Calculated properties

Zn4SnS5 in I4/mmm | PET-OMAD-S (machine-learned potential) (remark: without LO-TO splitting) | highest Γ-point phonon frequency: 306 1/cm
RbKBr2F2 in Cmcm, biaxial ε_∥ = +1.5%, (100) plane | r2SCAN meta-GGA (remark: without LO-TO splitting) | highest Γ-point phonon frequency: 283 1/cm
CoGe2 in Cmce, biaxial ε_∥ = +1.5%, (001) plane | r2SCAN meta-GGA (remark: without LO-TO splitting) | highest Γ-point phonon frequency: 280 1/cm
BCl in P42/nmc, at 0.5 GPa | rVV10 (remark: without LO-TO splitting) | highest Γ-point phonon frequency: 1344 1/cm [observed: BCl (P42/nmc) at ambient pressure: highest zone-centre phonon = 1302 cm⁻¹ (Raman and infrared spectroscopy)]
Be2Zn2Se3S in Cm | DFT (PBEsol) (remark: without LO-TO splitting) | highest Γ-point phonon frequency: 530 1/cm
TaRuRhAl in I-4m2 | PET-OMAD-S (machine-learned potential) (remark: without LO-TO splitting) | highest Γ-point phonon frequency: 303 1/cm
Mg4IrCu in I422, pressurized to 7.5 GPa | DFT (PBEsol) (remark: without LO-TO splitting) | highest Γ-point phonon frequency: 341 1/cm
SrZnSi2N4 in I-4 | DFT (PBEsol) (remark: without LO-TO splitting) | highest Γ-point phonon frequency: 889 1/cm
MoP2 in C2/m, at 9 GPa | r2SCAN meta-GGA (remark: without LO-TO splitting) | highest Γ-point phonon frequency: 508 1/cm
AlB2-type NbB2 in P6/mmm, biaxial ε_∥ = +1.6%, (10-10) plane | DFT (PBEsol) (remark: without LO-TO splitting) | highest Γ-point phonon frequency: 822 1/cm
AgNiP in F-43m | WC (remark: without LO-TO splitting) | highest Γ-point phonon frequency: 296 1/cm
GaAlB2P4 in Amm2 | r2SCAN meta-GGA (remark: without LO-TO splitting) | highest Γ-point phonon frequency: 677 1/cm